trigonal Ca3HfRh8 (space group P3m1)
functional: MACE-MPA-0 (machine-learned potential)
atomic volume: 17.6 Å^3/atom

monoclinic RbInP (space group C2/m)
functional: PET-MAD-S 1.6 (machine-learned potential)
atomic volume: 29.1 Å^3/atom

ScSb3Se4Te2 (space group Cm)
functional: PET-OMat-S+D3(BJ) (machine-learned potential)
atomic volume: 27.7 Å^3/atom

rhombohedral TiFeO3 (space group R-3c)
functional: DFT-PBEsol
remark: not the ground state
atomic volume: 10.3 Å^3/atom
experiment: TiFeO3 (R-3): volume = 10.53 Å³/atom (diffraction)

tetragonal ZrTe3 (space group P4/mmm)
functional: MACE-MPA-0 (machine-learned potential)
atomic volume: 28.9 Å^3/atom
experiment: ZrTe3 (P21/m): volume = 28.95 Å³/atom (293 K, diffraction)

tetragonal CS2 (space group P4_2/mnm), at p = 0.5 GPa
functional: HSE06+D3
atomic volume: 27.6 Å^3/atom

Fe2CrCSn (space group P4/mmm), -1% biaxial strain in the (001) plane
functional: MACE-MPA-0 (machine-learned potential)
atomic volume: 11.8 Å^3/atom

Sc4TeSe5 (space group C2)
functional: PET-OMat-S (machine-learned potential)
atomic volume: 25.6 Å^3/atom

rhombohedral CoFe6 (space group R-3m)
functional: DFT-r2SCAN
atomic volume: 9.9 Å^3/atom

orthorhombic In4B3P7 (space group Imm2), at p = 3 GPa
functional: DFT-PBEsol
atomic volume: 17.8 Å^3/atom

monoclinic Sr2LaNbO6 (space group C2/m)
functional: DFT-r2SCAN
atomic volume: 15.2 Å^3/atom

CaLa2Se3 (space group P-3m1)
functional: vdW-DF3-opt2
atomic volume: 27.2 Å^3/atom

SnSiO4 (space group Cmmm)
functional: DFT-PBEsol
atomic volume: 9.9 Å^3/atom

tetragonal ScZn4As2 (space group P4_2/mnm)
functional: DFT-r2SCAN
atomic volume: 17.9 Å^3/atom

In8As7Sb (space group R3)
functional: MS-B86bl
atomic volume: 27.1 Å^3/atom

NbTaGe (space group I4/mmm)
functional: DFT-r2SCAN
atomic volume: 17.3 Å^3/atom

KMnCl3 (space group Pm-3m)
functional: PET-OMat-S (machine-learned potential)
atomic volume: 25.9 Å^3/atom

orthorhombic Cd3Zn2S4Se (space group Imm2)
functional: DFT-PBEsol
atomic volume: 18.8 Å^3/atom

MnCu3 (space group Pm-3m)
functional: DFT-PBEsol
remark: not the ground state
atomic volume: 12.0 Å^3/atom

monoclinic Pd3NiGe4 (space group Pm)
functional: MACE-MPA-0 (machine-learned potential)
atomic volume: 15.8 Å^3/atom

rhombohedral CdGe3Se2Te2 (space group R3m)
functional: SevenNet-0 (machine-learned potential)
atomic volume: 26.3 Å^3/atom

tetragonal TaNbWMo (space group P4_222)
functional: PET-OMat-S (machine-learned potential)
atomic volume: 17.0 Å^3/atom

Au (space group Fm-3m)
functional: DFT-PBEsol
atomic volume: 17.0 Å^3/atom
experiment: volume = 16.88 Å³/atom (293 K, diffraction)

monoclinic CrPS3 (space group C2/m)
functional: rev-vdW-DF2
atomic volume: 18.5 Å^3/atom

SnCdSe2 (space group P3m1)
functional: rev-vdW-DF2
atomic volume: 31.2 Å^3/atom

OCl2 (space group I41/amd), at 2 GPa
functional: HSE06+D3
atomic volume: 20.6 Å^3/atom

monoclinic TiPtNi2Si4 (space group Pm), -2% strain applied along the [001] axis
functional: PET-OMat-S (machine-learned potential)
atomic volume: 13.8 Å^3/atom

monoclinic NbPt2Se6 (space group C2/m)
functional: rev-vdW-DF2
atomic volume: 22.3 Å^3/atom

trigonal Li2MoF6 (space group P312), (0001) plane strained biaxially by -0.5%
functional: WC
atomic volume: 11.1 Å^3/atom
experiment: unstrained Li2MoF6 (P42/mnm): volume = 11.21 Å³/atom (diffraction)

tetragonal Cs2TlCl5 (space group I4mm)
functional: r²SCAN0
atomic volume: 36.7 Å^3/atom
experiment: Cs2TlCl5 (Pnma): volume = 32.49 Å³/atom (diffraction)

GeClI (space group Pnma)
functional: optB88-vdW
atomic volume: 29.3 Å^3/atom

orthorhombic Mn3FeCo2Ni6 (space group Pmm2), (001) plane strained biaxially by -1%
functional: DFT-PBEsol
atomic volume: 10.6 Å^3/atom